La2FeAlO6 [R-3], -0.75% biaxial strain in the (0001) plane | CHGNet 0.3.0 (machine-learned potential) (remark: not the ground state) | volume 11.7 Å³ per atom
TiCu [P-6m2] | EAM (force field) (remark: doubtful: it relaxed to a cell whose proportions differ from the given one's by over 8%) | volume 15.1 Å³ per atom [lab value: TiCu (P4/mmm): volume = 14.08 Å³/atom (diffraction)]
SrGeS3 [R3m] | PET-MAD-S 1.6 (machine-learned potential) | volume 22.3 Å³ per atom
Li4PdCdIn2 [R3m] | PET-OMAD-S (machine-learned potential) | volume 17.0 Å³ per atom
GaAl2B3N6 [Amm2], at p = 4 GPa | PET-OMAD-S+D3(BJ) (machine-learned potential) | volume 10.0 Å³ per atom
KI [Pm-3m] | PET-OMAD-S+D3(BJ) (machine-learned potential) | volume 34.7 Å³ per atom [lab value: KI (Fm-3m): volume = 43.78 Å³/atom (diffraction)]
WMoGe2Si2 [Cm], -1% biaxial strain parallel to (001) | GGA-PBEsol | volume 13.9 Å³ per atom
MoSn3S8 [R-3m], +1% biaxial strain parallel to (0001) | GGA-PBE | volume 24.4 Å³ per atom
WS2 [P6_3/mmc], +4.5% axial strain in the [1-100] direction | DFT-LDA | volume 17.4 Å³ per atom [lab value: unstrained WS2 (P63/mmc): volume = 17.68 Å³/atom (diffraction)]
BiSbTe3 [Cc], at 1 GPa | GGA-PBE | volume 33.9 Å³ per atom
BiRuO3 [R3c] | MACE-MPA-0 (machine-learned potential) | volume 12.8 Å³ per atom
InGa3O6 [Cm], -2% axial strain in the [100] direction | PET-OMat-S+D3(BJ) (machine-learned potential) | volume 11.6 Å³ per atom
LuPb2AsO6 [P4/mmm], at 10 GPa | r²SCAN | volume 12.7 Å³ per atom
WTiO4 [I-4m2], -1% biaxial strain parallel to (001) | PET-MAD-S 1.6 (machine-learned potential) | volume 11.0 Å³ per atom
IrAg2CuAl2 [P-4m2], at 4 GPa | MACE-MPA-0 (machine-learned potential) | volume 17.6 Å³ per atom
cubic ZrN | revPBE | volume 12.2 Å³ per atom [lab value: volume = 11.99 Å³/atom (diffraction)]
cuprostibite (Cu2Sb) | GGA-PBEsol | volume 15.8 Å³ per atom [lab value: volume = 16.28 Å³/atom (diffraction)]
Cu6Sn5 [C2/c], +3% biaxial strain in the (001) plane | DFT-LDA | volume 17.4 Å³ per atom [lab value: unstrained Cu6Sn5 (C2/c): volume = 17.78 Å³/atom (diffraction)]
Ta2AlC MAX phase | r²SCAN | volume 14.3 Å³ per atom
CuAu-I ordered InGaAs2 [P-4m2] | GGA-PBEsol | volume 25.4 Å³ per atom
CuPt-ordered GaAlAs2 [R3m], +1.5% uniaxial strain along [1-100] | PBE+D3(BJ) | volume 23.0 Å³ per atom
BiSbS3 [R3m] | PBEsol+D3 | volume 23.9 Å³ per atom
In3GaP4 [R3m], +2% axial strain in the [0001] direction | RPBE | volume 26.4 Å³ per atom
GaAlTe3 [Imma] | GGA-PBEsol | volume 27.5 Å³ per atom
La2Y2Sc2O9 [P3m1] | r²SCAN | volume 13.7 Å³ per atom
LaSO [Cmce] | r²SCAN | volume 19.5 Å³ per atom [lab value: volume = 19.43 Å³/atom (diffraction)]
ReMoS2Se2 [P3m1] | PBE+D3(BJ) | volume 18.1 Å³ per atom
Mg2SiO4 [P-3m1], +2% uniaxial strain along [0001] | MACE-MPA-0 (machine-learned potential) | volume 10.9 Å³ per atom [lab value: unstrained Mg2SiO4 (Pnma): volume = 10.34 Å³/atom (diffraction)]
VWN2 [Imm2], +0.8% uniaxial strain along [001] | GGA-PBE | volume 9.6 Å³ per atom
OsGe [P2_13], -0.8% biaxial strain parallel to (111) | PET-OMAD-S+D3(BJ) (machine-learned potential) | volume 13.9 Å³ per atom
ZrVIrSi2 [I-4m2] | SevenNet-0 (machine-learned potential) | volume 15.5 Å³ per atom
NbP [I4_1md], +1% axial strain in the [001] direction | DFT-LDA | volume 15.6 Å³ per atom